DFT results

| crystal | space group | system | method | V/N [Å^3/atom] | experiment |
|---|---|---|---|---|---|
| TaVSe5 | I4mm | at 4.5 GPa | DFT (PBEsol) | 32.0 | - |
| Rb₄GeS₄ | P4̄3m | (001) plane strained biaxially by -4.5% | SevenNet-0 (machine-learned potential) | 32.6 | - |
| LaScAl₂O₆ | R3 | - | DFT (PBE) | 10.7 | - |
| PbSnTe₂ | R3̄m | - | MS2 | 32.2 | - |
| ordered In₀.₅Ga₁.₅O₃ | Cm | (001) plane strained biaxially by +4.5% | SevenNet-0 (machine-learned potential) | 12.6 | - |
| Lu₃ZrTe₄ | Pm3̄m | - | DFT (PBE) | 27.1 | - |
| zinc-blende InP | F-43m | +1.5% biaxial strain in the (001) plane | RPBE | 27.6 | unstrained InP (F-43m): volume 25.03 Å³/atom (diffraction) |
| HfSiC2 | P63mc | - | PET-MAD-S 1.6 (machine-learned potential) | 13.1 | - |
| sodium hydrogen difluoride | R3̄m | - | PBE+D3(BJ) | 12.3 | volume 11.98 Å³/atom (diffraction) |
| ScBi₂TiO₆ | R3 | - | PET-MAD-S 1.6 (machine-learned potential) | 12.9 | - |
| Ag₂SnCSiO₇ | P2₁/m | - | SevenNet-0 (machine-learned potential) | 14.1 | - |
| VFe | Pm-3m | - | DFT (PBEsol) | 11.4 | volume 12.32 Å³/atom (diffraction) |
| anatase-type zirconium dioxide | - | (001) plane strained biaxially by +1% | DFT (PBEsol) | 14.3 | unstrained ZrO2 (P21/c): volume 11.74 Å³/atom (diffraction) |
| La₂FeAlO₆ | P4/mmm | at 12 gigapascals | DFT (PBE) | 10.6 | - |
| Y2FeCo3B4 | C222 | - | DFT (r2SCAN) | 11.9 | - |
| ordered MoSe₀.₅Te₁.₅ | P3m1 | ε_[112̄0] = +0.5%, uniaxial | DFT (LDA) | 23.5 | - |
| SnSi₂O₆ | C2 | - | PET-OMat-S (machine-learned potential) | 14.9 | - |
| ordered Al₀.₇₅In₀.₂₅P | Amm2 | - | DFT (PBE) | 22.1 | - |
| CsBiF4 | R-3m | at 6 GPa | CHGNet 0.3.0 (machine-learned potential) | 18.3 | - |
| Al₆P₂As₃Sb | Cm | - | DFT (PBE) | 23.9 | - |
| PbSnSSe | R3m | - | DFT (PBEsol) | 26.0 | - |
| Ni₃Co₃Sn₂ | Pmm2 | - | PET-OMat-S (machine-learned potential) | 13.0 | - |
| ZrNiGe₂ | Immm | - | DFT (PBE) | 17.2 | - |
| Mg3Zn5O8 | Imm2 | +1.5% biaxial strain in the (010) plane | DFT (PBE) | 13.1 | - |
| W4FeNiP6 | C2/m | - | DFT (PBE) | 14.1 | - |
| PrLaNi₂Ge₄ | Immm | - | DFT (PBE) | 19.3 | - |
| orthorhombic NiGe | Pnma | - | DFT (PBE) | 13.8 | volume 13.40 Å³/atom (diffraction) |
| LiPbCr2F9 | C2/c | - | PBE+U | 13.6 | - |
| MnTaS₄ | P6̄m2 | at 0.5 gigapascals | rev-vdW-DF2 | 17.5 | - |
| alpha-bismuth monoiodide | - | - | DFT (LDA) | 37.9 | volume 39.31 Å³/atom (diffraction) |
| ordered In₀.₆Al₀.₄P | Imm2 | - | GFN1-xTB (tight binding) | 24.2 | - |
| PtIr₂NiSi₄ | Pm | - | DFT (PBEsol) | 13.8 | - |